| Compound | Symmetry | System | Method | Remark | Result | experimental value |
|---|---|---|---|---|---|---|
| monoclinic HfZr4N5 | #12 | - | SevenNet-l3i5 (machine-learned potential) | without LO-TO splitting | highest-frequency Γ mode without LO–TO splitting 485 cm^-1 | - |
| trigonal Mg3Sb2 | - | uniaxially strained by -0.8% along [0001] | PET-OMat-S (machine-learned potential) | - | volume per atom 26 A^3/atom | unstrained Mg3Sb2 (P-3m1): volume 26.18 Å³/atom (diffraction) |
| wurtzite AlN | #186 | +1.6% biaxial strain parallel to (11-20) | PET-OMat-S (machine-learned potential) | - | energy difference ΔE with respect to the unstrained lattice 6.632 meV per atom; mean in-plane normal stress in the tension-positive convention 6.272 GPa | - |
| tetragonal RbCuTiN2 | #115 | +1.6% biaxial strain parallel to (110) | PET-OMat-S+D3(BJ) (machine-learned potential) | - | volume per atom 17 A^3/atom | - |
| rhombohedral Zn2InAl3O8 | #166 | - | SCAN | - | electron effective mass m* 0.32 m_0 | - |
| Ta3Nb5 | Pmmm | - | DFT (PBEsol) | - | DOS within ~0.2 eV of E_F 1.421 states/eV per atom | - |
| In2SeS | P-3m1 | - | MACE-MPA-0+D3(BJ) (machine-learned potential) | - | volume per atom 29 A^3/atom | - |
| tetragonal FePd3Cu3Al | #115 | - | AM05 | doubtful: it includes the strain energy of another functional's geometry | enthalpy of formation -0.2 eV/atom | - |
| orthorhombic TiGeO4 | #47 | - | GLLB-SC | - | theoretical bandgap 3.2 eV | - |
| TaW2MoS8 | P-6m2 | -1% biaxial strain in the (0001) plane | r2SCAN+rVV10 | - | DOS within ~0.4 eV of E_F 0.167 states/eV per atom | - |
| rhombohedral Ru2CoPdSi8 | #166 | - | MACE-MPA-0 (machine-learned potential) | - | enthalpy of formation -0.3 eV/atom | - |
| Gd2SiMoO8 | I-4 | -0.75% biaxial strain in the (001) plane | DFT (PBEsol) | - | lattice constant a 5.027 Å; unit-cell edge length c 11.14 Å; density ρ 6.686 g/cm^3; mean NN distance 1.823 Å; shortest O–neighbor distance in the first coordination shell 1.669 Å; maximum distance from O to its first-shell neighbors 1.778 Å | - |
| orthorhombic Zn3PSb | #25 | +2.4% biaxial strain parallel to (001), zero out-of-plane strain | DFT (LDA) | - | DOS within ~0.2 eV of E_F 0.170 states/eV per atom; mean in-plane normal stress in the tension-positive convention 3.352 GPa | - |
| monoclinic Ga3AlP3As | #8 | +3% biaxial strain parallel to (001) | DFT (LDA) | - | hole eff. mass (directional harmonic avg.) 0.184 m_0; energy difference ΔE with respect to the unstrained lattice 17.64 meV per atom; mean in-plane normal stress in the tension-positive convention 4.456 GPa | - |
| hexagonal TaWTe4 | #187 | - | rVV10 | - | lowest zone-center optical phonon frequency (negative if imaginary) 19.84 cm^-1 | - |
| β-brass (ZnCu) | #221 | - | PW91 | - | volume per atom 13 A^3/atom | volume 12.77 Å³/atom (diffraction) |
| hexagonal Gd2FeNi3 | #194 | - | PBE+U | - | lattice constant a 5.214 Å; unit-cell edge length c 8.220 Å | - |
| tetragonal Pb2TiHfO6 | #123 | - | DFT (r2SCAN) | doubtful: it includes the strain energy of another functional's geometry | enthalpy of formation -2.7 eV/atom | - |
| trigonal SnSi5C6 | #156 | +1.2% biaxial strain parallel to (0001) | GFN1-xTB (tight binding) | - | hole eff. mass (directional harmonic avg.) 1.300 m_0; energy difference ΔE with respect to the unstrained lattice 4.998 meV per atom; mean in-plane normal stress in the tension-positive convention 5.633 GPa | - |
| trigonal CrPtTe4 | #164 | - | DFT (PBEsol) | - | DOS within ~0.2 eV of E_F 0.304 states/eV per atom; near-E_F spin polarization 18.56 %; largest atomic spin magnetic moment 2.901 Bohr magnetons | - |
| tetragonal Co10B4CTe | #97 | -2% biaxial strain parallel to (001) | MACE-MPA-0 (machine-learned potential) | - | volume per atom 9 A^3/atom | - |
| cubic Ti3InN4 | #221 | constrained to the Hf3InN4 lattice | DFT (PBE) | - | magnetization M 0.0 μB per atom | - |
| monoclinic AgO | - | - | DFT (LDA) | - | theoretical bandgap 0.0 eV | band gap 1.1 eV (upper end of a quoted experimental range) |
| GeSi2O6 | C222 | -0.8% uniaxial strain along [100] | MACE-MPA-0 (machine-learned potential) | - | energy difference ΔE with respect to the unstrained lattice 0.374 meV per atom; uniaxial stress σ (positive in tension) -1.002 GPa | - |
| Ga2NP | P3m1 | -3% biaxial strain in the (0001) plane | DFT (PBE) | - | ε_zz (z normal to the (0001) plane) 1.427 % | - |
| hexagonal HfZr | #187 | - | DFT (LDA) | - | volume per atom 21 A^3/atom | - |
| tetragonal PbTiO3 | #140 | at 4 GPa | PET-OMAD-S (machine-learned potential) | - | volume per atom 12 A^3/atom | PbTiO3 (P4mm) at ambient pressure: volume 12.63 Å³/atom (diffraction) |
| monoclinic BaCaZr2O6 | #6 | - | SevenNet-l3i5 (machine-learned potential) | - | enthalpy of formation -3.2 eV/atom | - |
| rhombohedral Mg2SnGeO6 | #146 | - | DFT (PBEsol) | doubtful: it includes the strain energy of another functional's geometry | enthalpy of formation -2.2 eV/atom | - |
| monoclinic NaOH | - | uniaxially strained by -1% along [100] | PET-OMat-S (machine-learned potential) | - | energy difference ΔE with respect to the unstrained lattice 0.268 meV per atom; uniaxial stress σ (positive in tension) -0.805 GPa | - |
| orthorhombic SmCr4Si | #65 | - | DFT (PBE) | - | lattice constant a 5.251 Å; lattice constant b 9.031 Å; unit-cell edge length c 7.771 Å | - |
| monoclinic V2S5 | #10 | at 3 GPa | rev-vdW-DF2 | - | volume per atom 20 A^3/atom | - |